Calculated properties

ordered Ge₀.₇₅Si₀.₂₅ [P-4m2, no. 115] by PET-MAD-S 1.6 (machine-learned potential) → volume per atom 22 Å3/atom
MnAuSb [I-4m2, no. 119] by PBEsol → volume per atom 21 Å3/atom; vs observed: MnAuSb (F-43m): volume 21.58 Å³/atom (diffraction)
B2 HfRu [Pm-3m], -1% biaxial strain in the (110) plane by PBEsol → volume per atom 16 Å3/atom; vs observed: unstrained HfRu (Pm-3m): volume 16.90 Å³/atom (diffraction)
beta-Ge3N4 [P63/m], started as P63 by PBE → volume per atom 13 Å3/atom
NiCo₆Fe₇ [P2/m, no. 10] by PET-OMat-S (machine-learned potential) → volume per atom 11 Å3/atom
wurtzite MgSe [P63mc] by PBEsol → volume per atom 26 Å3/atom
ordered Ga₀.₅Al₀.₅Sb [P-4m2, no. 115] by PBEsol → volume per atom 29 Å3/atom
GaAgO₂ [P4/mmm, no. 123] by PBE+D3(BJ) (remark: doubtful) → volume per atom 13 Å3/atom; vs observed: GaAgO2 (Pna21): volume 13.59 Å³/atom (293 K, diffraction)
GaCu₂Ag₃Ni₂ [Pmmm, no. 47], at 3 GPa by PBEsol → volume per atom 13 Å3/atom
K₅PS₄Cl₂ [Amm2, no. 38] by LAK → volume per atom 30 Å3/atom
HfTiSi4 [F222] by MACE-MPA-0 (machine-learned potential) → volume per atom 15 Å3/atom
La2LuAl3O9 [Cmmm] by SevenNet-0 (machine-learned potential) → volume per atom 11 Å3/atom
TaPb₂ScO₆ [Imm2, no. 44], Pmm2 order with 100% unlike pairs by PBEsol → volume per atom 14 Å3/atom
WTiO₅ [Pmn2₁, no. 31] by PET-OMat-S (machine-learned potential) → volume per atom 14 Å3/atom
4H-Cu [P6₃/mmc, no. 194] by EAM (force field) → volume per atom 12 Å3/atom; vs observed: Cu (Fm-3m): volume 11.50 Å³/atom (diffraction)
ordered Mg₀.₇₅Zn₀.₂₅O [C2/c, no. 15] by rigid-ion Morse (force field) → volume per atom 9 Å3/atom
Be4I5Br3 [P1], -1% biaxial strain in the (001) plane by r²SCAN+D3(BJ) → volume per atom 32 Å3/atom
Pt₂ZrSe₆ [P-3m1, no. 164], -2.4% biaxial strain in the (0001) plane by rev-vdW-DF2 → volume per atom 22 Å3/atom
FeCu₃ [Fm-3m, no. 225] by AM05 → volume per atom 11 Å3/atom
WCu5 [P6322], at 6 GPa by PBE → volume per atom 12 Å3/atom
Al₂NiLi [Fm-3m, no. 225], at 2 GPa by LDA → volume per atom 12 Å3/atom
ordered Si₀.₇₅Sn₀.₂₅ [P-4m2, no. 115], +0.8% biaxial strain in the (001) plane by GFN1-xTB (tight binding) → volume per atom 24 Å3/atom
InAg₂ [Cm, no. 8], -1.2% biaxial strain in the (001) plane by LDA → volume per atom 18 Å3/atom
EuSr2AlBi3 [Cmce] by PBE+U → volume per atom 37 Å3/atom
AlBi₂ScO₆ [R3, no. 146] by SevenNet-l3i5 (machine-learned potential) → volume per atom 13 Å3/atom
GdRbCs₂Cl₆ [Fm-3m, no. 225] by PBE+U → volume per atom 39 Å3/atom
CoMgO₂ [R-3m, no. 166] by rigid-ion Morse (force field) → volume per atom 10 Å3/atom
Sn₂Au [I4/mmm, no. 139], -3.6% biaxial strain in the (001) plane by PBE → volume per atom 24 Å3/atom; vs observed: unstrained Sn2Au (Pbca): volume 23.72 Å³/atom (diffraction)
Al₂AgTi [P4/mmm, no. 123] by LDA → volume per atom 15 Å3/atom
Al₃Ag₂Co₂ [Cm, no. 8], +2% uniaxial strain along [001] by EAM (force field) (remark: doubtful: it relaxed to a cell whose proportions differ from the given one's by over 8%) → volume per atom 15 Å3/atom
Re₂AuNaO₈ [I-4, no. 82], at 1.5 GPa by r²SCAN → volume per atom 13 Å3/atom
Hf2ZrCN2 [C2], C2 order by PET-OMAD-S (machine-learned potential) → volume per atom 12 Å3/atom